Calculated properties

At the r2SCAN+rVV10 level, Pb2SiO4 in C2 shows an atomic volume of 19.3 A^3/atom.
According to r2SCAN meta-GGA, CeCd in P4/mmm has an atomic volume of 29.3 A^3/atom. As measured, CeCd (Pm-3m) has a volume of 28.76 Å³/atom (diffraction).
According to r2SCAN meta-GGA, GdScSi in I4/mmm has an atomic volume of 23.2 A^3/atom.
At the HSE06 hybrid DFT level, cubic LiZnSb shows an atomic volume of 21.5 A^3/atom.
At the DFT (PBE) level, RbCr2BrCl4 in P4/mmm shows an atomic volume of 36.8 A^3/atom.
According to r2SCAN0, RbYCl4 in P2/c has an atomic volume of 34.4 A^3/atom.
At the r2SCAN+U level, Tl2CoPdCl6 in Fm-3m shows an atomic volume of 24.0 A^3/atom.
At the vdW-DF-cx level, h-BN in P6_3/mmc shows an atomic volume of 8.8 A^3/atom. Experiment gives BN (P63/mmc) a volume of 9.04 Å³/atom (diffraction).
At the r2SCAN+U+rVV10 level, MoO(OH)3 in P1 shows an atomic volume of 9.5 A^3/atom.
According to r2SCAN+U, V4HO5 in P2/c has an atomic volume of 10.1 A^3/atom.
At the r2SCAN meta-GGA level, Lu2MnSe4 in Fd-3m shows an atomic volume of 26.5 A^3/atom.
At the r2SCAN+rVV10 level, Hg4OF2 in Cc shows an atomic volume of 20.2 A^3/atom.
At the r2SCAN meta-GGA level, LaNi2Sn2 in I4/mmm shows an atomic volume of 20.3 A^3/atom.
At the r2SCAN meta-GGA level, FeNiBe6 in Pmmm shows an atomic volume of 8.3 A^3/atom.
At the r2SCAN+U level, BaLu2NiO5 in Pnma shows an atomic volume of 13.1 A^3/atom. Experimentally, it has a volume of 13.13 Å³/atom (diffraction).
At the DFT (PBE) level, CsVO2Se in Cmc2_1 shows an atomic volume of 32.3 A^3/atom.
At the r2SCAN+U level, VBrF in I4_1md shows an atomic volume of 20.6 A^3/atom.
According to r2SCAN meta-GGA, NbMn2B4 in Immm has an atomic volume of 8.9 A^3/atom.
At the r2SCAN meta-GGA level, Rb2Nb3Tc3Te6 in P-6 shows an atomic volume of 29.0 A^3/atom.
At the r2SCAN meta-GGA level, NiCrVO5 in C2/c shows an atomic volume of 11.6 A^3/atom.
At the DFT (PBE) level, LaCo3 in R-3m shows an atomic volume of 17.8 A^3/atom.
At the r2SCAN meta-GGA level, Ho2CuGe4O12 in P-1 shows an atomic volume of 13.1 A^3/atom. Experimentally, it has a volume of 13.06 Å³/atom (diffraction).
At the DFT (PBE) level, CdIBr in P3m1 shows an atomic volume of 38.2 A^3/atom.
At the DFT (PBE) level, Lu2BiO4I in R-3m shows an atomic volume of 17.9 A^3/atom.